Calculated properties

Crystal & Space group & System & measured & Theory & Remark & Result \\
\hline
Ga5PAs4 & R3m & (11-20) surface, 6.0 Å film & GaP0.2As0.8 (alloy, F-43m): band gap 1.67 eV (polycrystal, 1e+17 carriers per cm³, 300 K, direct, electroreflectance) & DFT (LDA) & - & calculated smallest valence-to-conduction band gap at the same k-point 0.489 eV \\
NiAl2 & P-3m1 & (11-20) surface, 11.1 Å film & - & DFT-PBEsol & - & work function 4.32 eV \\
BeGeAs$_{2}$ (11$\bar{2}$0) & R3m & 3.9 Å thick layer & - & RPBE & - & ionization potential 5.27 eV \\
CoFe (100) & Cmmm & 8.3 Å thick layer & - & DFT (LDA) & - & DOS near E$_{F}$ (about ±0.2 eV) 1.149 states/eV per atom; spin polarization near E$_{F}$ -62.15 %; largest atomic spin magnetic moment 2.769 μ_B \\
Ga$_{2}$NP & Pmn2$_{1}$ & - & - & DFT-PBEsol & doubtful & shear modulus (VRH average) 65.08 GPa; modulus of elasticity (Hill average) 164.4 GPa; Hill-averaged Poisson ratio 0.264; Vickers hardness H$_{V}$ from an empirical formula 9.827 GPa; longitudinal wave velocity of the polycrystalline aggregate 6.358 km s⁻¹; isotropic aggregate V$_{S}$ 3.603 km s⁻¹ \\
CdHgSSe (11$\bar{2}$0) & R3m & 4.2 Å thick layer & - & DFT (LDA) & - & CBM depth below vacuum 4.32 eV \\
tungsten ditelluride & - & ultrathin sheet, at an in-plane biaxial strain of -0.75% & - & WC & - & ionization potential 4.57 eV \\
ilmenite-type lithium niobate & - & - & volume 11.26 Å³/atom (diffraction) & DFT-PBEsol & - & average volume per atom 11.0 A^3/atom \\
orthorhombic Na$_4$O$_8$SSe & F222 & - & - & DFT (r2SCAN) & - & a-axis length 5.986 Å; unit-cell edge length b 9.914 Å; lattice parameter c 12.41 Å \\
AgAl & R-3m & (11-20) surface, 7.3 Å film & - & DFT-PBE & doubtful: it includes the strain energy of another functional's geometry & E$_{surf}$ 0.75 J/m2 \\
TiSe & P63/mmc & (10-10) surface, 8.7 Å film & - & DFT (LDA) & - & work function 4.07 eV \\
ZrGeTe & P4/nmm & point defect $\mathrm{P_{Te}}$, 1 out of 8 & - & DFT-PBE & - & a-axis length 3.851 Å; ⟨d⟩ from the doped site to its 9 NNs 3.165 Å \\
Co$_{5}$O$_{8}$ & F$\bar{4}$3m & point defect $\mathrm{Cu_{Co}}$ (4-fold site), 1 out of 10 & - & DFT (r2SCAN) & doubtful & DOS near E$_{F}$ (about ±0.4 eV) 0.595 states/eV per atom; spin polarization near E$_{F}$ -74.06 % \\
ZrPtSi (010) & Pnma & 3.9 Å thick layer & - & AM05 & - & work function 4.12 eV \\
CsCu$_{2}$I$_{3}$ & Cmcm & - & - & hybrid DFT (HSE06) & - & calculated largest energy gap near the Fermi level 3.193 eV; calculated ε(lowest unoccupied) − ε(highest occupied) 3.193 eV \\
1T-tin diselenide & P$\bar{3}$m1 & ultrathin sheet, 3-layer stack & - & PET-OMat-S+D3(BJ) (machine-learned potential) & - & cleavage energy 0.40 J/m2 \\
ScVSi2S2 & P4mm & neutral V vacancy, 24-atom cell, from the pure elements & - & DFT-PBEsol & doubtful: it includes the strain energy of another functional's geometry & ΔE$_{f}$ 2.18 eV \\
VSe2 & P-3m1 & under +1.5% of biaxial strain in the (0001) plane & - & DFT (r2SCAN) & - & DOS near E$_{F}$ (about ±0.4 eV) 0.506 states/eV per atom; largest atomic spin magnetic moment 1.180 μ_B \\
WMoS4 & - & V substituting for Mo in a sheet, under +2% of biaxial strain in its plane, 25% V & - & vdW-DF2 & - & work function 6.10 eV \\
CuAu-I ordered InGaAs$_{2}$ & - & - & - & DFT-PBE & - & a-axis length 4.215 Å; lattice parameter c 5.997 Å \\
zincblende titanium carbide (110) & F$\bar{4}$3m & 8.3 Å thick layer & - & DFT-PBEsol & doubtful: the gap is so narrow that the bands may be crossed or inverted & calculated smallest valence-to-conduction band gap at the same k-point 0.331 eV \\
TaWSi$_{4}$ & Cmmm & neutral point defect $\mathrm{Si_{W}}$, 36-site supercell, all Δμ = 0 relative to the elemental phases & - & DFT-PBEsol & - & ΔE$_{f}$ 3.73 eV \\
MnP-type platinum silicide (100) & - & 8.4 Å thick layer & - & DFT-PBEsol & - & E$_{surf}$ 1.78 J/m2 \\
Cs$_{4}$BiNbCl$_{12}$ & R$\bar{3}$m & - & - & DFT (r2SCAN) & - & ΔE$_{f}$ -1.85 eV atom⁻¹ \\
Zr5C2N3 & C2/m & (100) surface, 3.6 Å film & - & DFT (r2SCAN) & - & calculated E$_{g}$ 0.00 eV \\
indium antimonide & - & film with its surfaces parallel to the (110) planes, ca. 14 Å thick, outermost antimony exchanged for arsenic & - & DFT (LDA) & - & CBM depth below vacuum 4.39 eV \\
NiSiAs (110) & F$\bar{4}$3m & 7.9 Å thick layer & - & DFT (LDA) & - & calculated E$_{g}$ 0.00 eV \\
Au$_{3}$Bi & Pmmn & - & - & DFT-PBE & - & ΔE$_{f}$ -0.01 eV atom⁻¹ \\
ZrTiN2 & R-3m & Sn substituting for Ti, 1 in 7 & - & PET-OMat-S (machine-learned potential) & - & substitution energy E$_{sub}$ 6.03 eV \\
Ag$_{2}$CuSn (100) & Pmn2$_{1}$ & 9.2 Å thick layer & - & DFT-PBEsol & - & DOS near E$_{F}$ (about ±0.2 eV) 0.268 states/eV per atom \\
Ga$_{7}$AlSb$_{2}$PAs$_{5}$ & Pm & - & - & DFT (r2SCAN) & doubtful: it includes the strain energy of another functional's geometry & alloy formation enthalpy from the Pm parent compounds Ga$_{7}$AlP$_{3}$As$_{5}$ and Ga$_{7}$AlSb$_{3}$As$_{5}$ 13.40 meV atom⁻¹ \\
VNbO$_{4}$ (100) & Imm2 & 4.0 Å thick layer & - & DFT-PBEsol & doubtful: it includes the strain energy of another functional's geometry & E$_{surf}$ 0.49 J/m2 \\